{"compound": "tetragonal InB3As4", "space_group": "P-4m2", "method": "GGA-PBEsol", "remark": "without LO-TO splitting", "highest zone-center phonon frequency [cm-1]": 656}
{"compound": "tetragonal cerium silver oxide (CeAgO)", "space_group": "P4/nmm", "method": "GGA-PBEsol", "transverse speed of sound in a polycrystal [km/s]": 2.042, "elastic Debye temperature [K]": 255.8}
{"compound": "triclinic CdSnGePAs", "space_group": "P1", "method": "HSE", "volume [Å³/atom]": 24.1}
{"compound": "cubic Ni-Co compound NiCo3", "space_group": "Pm-3m", "system": "lattice fixed to that of MoCo3", "method": "GGA-PBEsol", "density of states within about 0.2 eV of the Fermi level [states/eV per atom]": 1.151, "mean Fermi velocity [10⁵ m/s]": 3.031, "spin polarisation near the Fermi level [%]": -73.63, "largest spin moment on one atom [μB]": 1.699}
{"compound": "orthorhombic Cu2ZnSnSe2S2", "space_group": "Cmm2", "method": "HSE", "volume [Å³/atom]": 21.7}
{"compound": "Y5Ta2O12", "space_group": "C2/m", "method": "SevenNet-l3i5 (machine-learned potential)", "formation energy [eV/atom]": -3.32}
{"compound": "cubic barium aluminum niobate", "space_group": "Fm-3m", "method": "HISS+SOC", "calculated band gap [eV]": 5.18}
{"compound": "trigonal SiGe", "space_group": "P-3m1", "system": "(0001) in-plane biaxial strain of +0.75%", "method": "HSE", "calculated smallest direct gap [eV]": 0.699, "energy relative to the unstrained cell [meV/atom]": 1.356, "mean in-plane stress, positive in tension [GPa]": 1.586}
{"compound": "CrIr3", "space_group": "Pm-3m", "system": "+3% uniaxial strain along [111]", "method": "r²SCAN", "density of states within about 0.2 eV of the Fermi level [states/eV per atom]": 0.688, "mean Fermi velocity [10⁵ m/s]": 5.777, "spin polarisation near the Fermi level [%]": 40.15, "largest spin moment on one atom [μB]": 2.490, "energy relative to the unstrained cell [meV/atom]": 22.65, "uniaxial stress, positive in tension [GPa]": 16.91}
{"compound": "K3BAs2", "space_group": "C2/c", "method": "r2SCAN+D3(BJ)-ATM", "volume [Å³/atom]": 30.3}
{"compound": "1T-tin disulfide", "experiment": "band gap = 2.1 eV (berndtite)", "method": "GW (G₀W₀@r2SCAN)", "calculated band gap [eV]": 2.49}
{"compound": "rhombohedral HgMg3S3Te", "space_group": "R3m", "method": "r²SCAN", "hole mass (harmonic mean over directions) [m_e]": 0.286}
{"compound": "orthorhombic Li4CuNF2", "space_group": "Immm", "method": "AK13", "mean electronic relative permittivity": 3.362, "long-wavelength refractive index (mean over directions)": 1.833}
{"compound": "coesite (SiO2)", "space_group": "C2/c", "experiment": "SiO2 (P42/mnm): optical gap = 8.75 eV (single crystal, 290 K, optical absorption threshold)", "method": "r2SCAN+D3(BJ)", "calculated smallest direct gap [eV]": 6.713}
{"compound": "rhombohedral BaSbO3", "space_group": "R-3", "system": "(11-20) in-plane biaxial strain of -1.5%", "method": "r²SCAN", "volume [Å³/atom]": 15.0}
{"compound": "ZrSnPtS6", "space_group": "Cm", "method": "r2SCAN+D3(BJ)", "density [g/cm³]": 5.155, "mean distance to the nearest neighbour [Å]": 2.458, "lattice constant a [Å]": 18.28, "lattice constant b [Å]": 3.625, "lattice constant c [Å]": 5.810, "β of the conventional cell [°]": 90.73}
{"compound": "hexagonal strontium aluminate", "space_group": "P6322", "experiment": "SrAl2O4 (P21): volume = 13.71 Å³/atom (diffraction)", "method": "rigid-ion Morse (force field)", "volume [Å³/atom]": 14.0}
{"compound": "monoclinic Cs2SiS3", "space_group": "C2/m", "method": "GGA-PBEsol", "remark": "without LO-TO splitting", "highest zone-center phonon frequency [cm-1]": 574}
{"compound": "tetragonal lanthanum magnesium oxide (La2MgO2)", "space_group": "I4/mmm", "method": "GGA-PBEsol", "calculated band gap [eV]": 0.00}
{"compound": "tetragonal silver zinc aluminum oxide (AgZn2AlO4)", "space_group": "I-42m", "method": "r²SCAN", "formation energy [eV/atom]": -1.82}
{"compound": "HfSn4S10", "space_group": "C2/m", "method": "r2SCAN+rVV10+SOC", "calculated band gap [eV]": 1.17}
{"compound": "orthorhombic Zr-Mo compound Zr5Mo", "space_group": "Cmmm", "method": "GGA-PBEsol", "bulk modulus [GPa]": 104}
{"compound": "RbIBr2", "space_group": "P63/mmc", "system": "on the lattice of KIBr2", "method": "GGA-PBEsol", "mean electronic relative permittivity": 3.061, "long-wavelength refractive index (mean over directions)": 1.750, "birefringence (extraordinary less ordinary index)": 0.646}
{"compound": "tetragonal Y-Pd-Ga compound Y2PdGa", "space_group": "P4/mmm", "method": "MACE-MPA-0 (machine-learned potential)", "elastic constant C44 [GPa]": 39.74, "Poisson's ratio (Hill average)": 0.298, "longitudinal speed of sound in a polycrystal [km/s]": 4.401, "transverse speed of sound in a polycrystal [km/s]": 2.359, "elastic Debye temperature [K]": 277.5}
{"compound": "orthorhombic V-Rh compound V2Rh3", "space_group": "Immm", "system": "pressure: 16 GPa", "method": "r²SCAN", "longest distance from V to its first shell of neighbours [Å]": 2.858, "change in volume [%]": -5.441}
{"compound": "orthorhombic Pt-Zn compound Pt3Zn", "space_group": "Cmmm", "method": "r2SCAN-L", "density of states within about 0.2 eV of the Fermi level [states/eV per atom]": 0.743, "mean Fermi velocity [10⁵ m/s]": 4.892}
{"compound": "half-Heusler TiIrAs", "system": "(001) in-plane biaxial strain of +1%", "method": "PET-OMAD-S+D3(BJ) (machine-learned potential)", "volume [Å³/atom]": 16.5}
{"compound": "NiS", "space_group": "Fm-3m", "experiment": "NiS (R3m): volume = 14.02 Å³/atom (diffraction)", "method": "r²SCAN", "volume [Å³/atom]": 13.0}
{"compound": "trigonal Mo2CrS2Se4", "space_group": "P3m1", "system": "(0001) in-plane biaxial strain of -2%", "method": "LDA+U", "remark": "not the ground state; doubtful", "energy relative to the unstrained cell [meV/atom]": 11.26, "mean in-plane stress, positive in tension [GPa]": -4.929}
{"compound": "orthorhombic chromium iron boride (CrFeB2)", "space_group": "Amm2", "method": "r²SCAN", "net magnetic moment [μB/atom]": 0.70}
{"compound": "orthorhombic lutetium scandium boride (LuScB4)", "space_group": "Pmmm", "method": "PET-OMat-S (machine-learned potential)", "highest zone-centre vibration of the computed cell [cm⁻¹]": 764.2, "energy of mixing from ScB2 and LuB2 in the P6/mmm structure [meV/atom]": 10.87}
{"compound": "rhombohedral B5P2AsSb2", "space_group": "R3m", "method": "LDA", "calculated band gap [eV]": 0.37}